Compound & Space group & Case & lab value & Theory & Volume [Å³ per atom] \\
\hline
SnAg2 & Cmcm, No. 63 & - & - & HSE06 & 20.4 \\
CrB-type nickel monoboride & - & - & volume = 8.02 Å³/atom (diffraction) & AM05 & 7.8 \\
ordered Sn0.5Ge0.5 & C2/m, No. 12 & - & - & r2SCAN & 28.7 \\
Pb2Hg2SSeTe2 & Cmm2, No. 35 & - & - & PET-OMAD-S (machine-learned potential) & 35.2 \\
TaCr2C2N & Amm2 & - & - & r2SCAN & 9.2 \\
GaZnTi2 & P4/mmm, No. 123 & - & - & HSE06 & 15.4 \\
SnPb5S5Te & P3m1, No. 156 & (11-20)-plane biaxial strain: -2% & - & r2SCAN+rVV10 & 27.5 \\
ordered TaW0.5Mo0.5 & P4mm, No. 99 & - & - & EAM (force field) & 16.8 \\